We ran LDA on C16H4Br4N4 (P-1, #2) (remark: doubtful) and found that its electron effective mass is 3.22 m₀.
We ran r2SCAN on Ag3HfF7 (R3m, #160) and found that its volume is 13.9 Å3/atom.
When PbSn4S5 (I4, #79) is calculated with PBEsol, the formation energy per atom is -0.47 eV per atom.
When Cs2MoI3Br3 (P-3m1, #164) (-1% biaxial strain in the (0001) plane) is calculated with PET-OMat-S (machine-learned potential), the volume is 41.8 Å3/atom.
When LiAuSe (Cmcm, #63) is calculated with PBEsol, the electron effective mass is 0.34 m₀.
We ran r²SCAN+D3(BJ) on C8H6Se2 (P2_1/c, #14) (at 6 GPa) (remark: without LO-TO splitting) and found that its highest phonon wavenumber at q = 0 (without LO–TO splitting) is 3290 cm-1.
We ran r2SCAN on Pb2Sn2MgS5 (R3m, #160) (at 6 GPa) and found that its relative volume variation is -7.956 %.
When Li2InNiF8 (Cmmm) (at 3 GPa) is calculated with PBEsol, the volume is 10.7 Å3/atom.
When SrCoAl2 (P2_1/m, #11) is calculated with PET-OMat-S (machine-learned potential), the volume is 21.1 Å3/atom.
We ran PET-MAD-S 1.6 (machine-learned potential) on WGeO4 (P4/mmm) (at 6 GPa) and found that its volume is 9.5 Å3/atom.
We ran PET-OMat-S (machine-learned potential) on CrCo3S4 (P-43m, #215) (+1% biaxial strain in the (001) plane) and found that its volume is 17.3 Å3/atom.
We ran r2SCAN on La2CoPtGa4Al8 (I4/mmm, #139) and found that its theoretical energy gap is 0.00 eV.
We ran r²SCAN-L on Na2YLaTe4 (P2/m, #10) and found that its volume is 33.0 Å3/atom.
When Mg3Zn3S4Se2 (P3m1, #156) is calculated with r²SCAN50, the theoretical minimum direct band gap is 5.715 eV.
We ran rev-vdW-DF2 on TeBiCl (P3m1) and found that its shear modulus (VRH average) is 12.96 GPa, its aggregate Young's modulus Y (VRH) is 32.73 GPa, its elastic stiffness coefficient c11 is 55.07 GPa, its elastic stiffness coefficient c12 is 15.32 GPa and its elastic stiffness coefficient c13 is 13.89 GPa.
We ran HSE06 on BaMgAg2V2O8 (P-3, #147) (+1.6% uniaxial strain along [0001]) and found that its a-axis lattice constant is 5.499 Å, its lattice parameter c is 7.379 Å, its mass density is 5.219 g/cm³, its mean nearest-neighbour distance is 1.905 Å, its shortest Ag–neighbor distance in the first coordination shell is 2.339 Å and its longest Ag bond length in the first coordination shell is 2.469 Å.
Measurements on unstrained CoSn2 (I4/mcm) find a volume of 18.42 Å³/atom (diffraction). When CoSn2 (I4/mcm, #140) (-1.5% uniaxial strain along [001]) is calculated with r2SCAN, the volume is 17.9 Å3/atom.
When Li2Ba2SbBi (P-6m2, #187) is calculated with mBJ, the electron effective mass is 0.41 m₀.
We ran LDA on C12H4I4Se2S4 (P-1, #2) (at 2 GPa) (remark: doubtful: the gap is so narrow that the bands may be crossed or inverted) and found that its theoretical minimum direct band gap is 0.030 eV.
We ran r²SCAN+D3(BJ) on H8TiN2F6 (P-3m1, #164) (at 2 GPa) and found that its theoretical energy gap is 5.50 eV.
When FeCoSe3 (Cmc2_1, #36) is calculated with PBEsol, the formation energy per atom is -0.37 eV per atom.
As measured, Pd3Sn (Pm-3m) has a volume of 15.61 Å³/atom (diffraction). When L12 Pd3Sn (Pm-3m) is calculated with rSCAN, the volume is 16.1 Å3/atom.
We ran BEEF-vdW on BaSnCuSe3 (P2_1/m, #11) (+2% biaxial strain in the (010) plane) and found that its DOS within ~0.4 eV of EF is 0.488 states/eV per atom.
We ran r2SCAN on NaBiZr2O6 (C2/m, #12) and found that its volume is 16.5 Å3/atom.
We ran r2SCAN on rock-salt ZrS (Fm-3m, #225) and found that its bulk modulus K is 141 GPa.
We ran HSE06 on BaAu4Bi4 (I4/m, #87) and found that its theoretical energy gap is 0.00 eV.
We ran PBEsol on Ta7Fe6 (R-3m, #166) and found that its DOS within ~0.4 eV of EF is 1.073 states/eV per atom, its spin polarization near EF is -12.54 % and its largest local magnetic moment (spin contribution) is 1.192 Bohr magnetons.
We ran HSE06 on NaAg2AlBr6 (Fm-3m, #225) and found that its volume is 29.0 Å3/atom.
We ran MN12-SX on Al2SeSCl2 (Pm, #6) and found that its theoretical energy gap is 4.87 eV.
We ran r2SCAN on In3Ga2P2As3 (Cm, #8) and found that its formation energy per atom is -0.40 eV per atom.
We ran mBEEF on Ti2HfVN4 (R3m, #160) (+1.5% biaxial strain in the (0001) plane) and found that its DOS within ~0.2 eV of EF is 0.496 states/eV per atom, its strain energy per atom is 6.310 meV atom⁻¹ and its average in-plane normal stress (+ tensile, − compressive) is 7.498 GPa.
We ran r²SCAN+rVV10 on Pb2Sn4Zn2SeS7 (P1, #1) and found that its theoretical minimum direct band gap is 1.293 eV.